Computed values

Crystal  Symmetry  Case  Method  Volume per atom [Å3/atom]  measured
TaMg3N3  Cmcm  -2% biaxial strain in the (100) plane  r2SCAN meta-GGA  13  -
Ga2Li2ScCa  P-3m1  +1.5% biaxial strain in the (0001) plane  HSE06 hybrid DFT  21  -
Pb2GeSn  P3m1  -2.4% biaxial strain in the (0001) plane  HSE03  34  -
CdLaMg2P3  P63/mmc  -  HSE06 hybrid DFT  24  -
AgNa2Sb  Cmcm  -  PET-OMAD-S+D3(BJ) (machine-learned potential)  24  volume 26.50 Å³/atom (diffraction)
Ag2AlAsS4  P1  -  GGA-PBEsol  21  -
Pt2HfLaGe2  P-3m1  -  r2SCAN meta-GGA  20  -
Ir2PdPtO8  Immm  -  HSE06 hybrid DFT  11  -